Calculated properties

crystal  symmetry  case  theory  volume [Å³/atom]  measured
tetragonal NbW$_{3}$  P4$_{2}$/mmc, No. 131  -  HSEsol+SOC  16.2  -
LaBiO2Cl2  P4mm  -  HSE06 hybrid DFT  19.1  -
HfS2  P63mc  -  vdW-DF3-opt2  22.1  -
Ta3Ag  Pm-3n  -  PET-OMAD-S (machine-learned potential)  17.3  -
trigonal TaMo$_{4}$CN$_{4}$  P3m1, No. 156  -  SevenNet-0 (machine-learned potential)  10.5  -
tetragonal Ta$_{2}$CrMn  P4/mmm, No. 123  -  HSE06 hybrid DFT  14.3  -
K2CaIBr3  Cm  -  DFT (PBEsol)  34.0  -
monoclinic LiVSeS$_{2}$  Cm, No. 8  -  r2SCAN meta-GGA  23.4  -
tetragonal Ag$_{8}$Al  I4/mmm, No. 139  (110) biaxial strain, ε = -3%  r2SCAN meta-GGA  16.7  -
Li2AgGa3O6  C2/m  -  DFT (PBEsol)  11.3  -
orthorhombic BAl$_{3}$P$_{3}$As  Pmm2, No. 25  -  GFN1-xTB (tight binding)  19.0  -
Ag2ZnGeTe4  I-4  -  r2SCAN meta-GGA  30.5  -
monoclinic YScC  P2/m, No. 10  ε_[010] = +1.6%, uniaxial  AM05  20.0  -
monoclinic ZrTi$_{2}$SSe$_{5}$  Cm, No. 8  -  r²SCAN+rVV10  22.8  -
tetragonal sodium cadmium orthophosphate  I$\bar{4}$, No. 82  (100) biaxial strain, ε = +3%  r2SCAN meta-GGA  15.8  unstrained NaCdPO4 (Pna21): volume 12.71 Å³/atom (diffraction)
monoclinic ordered Zr$_{0.25}$Ti$_{0.75}$Si  Cm, No. 8  ε_[100] = -1%, uniaxial  r2SCAN meta-GGA  15.5  -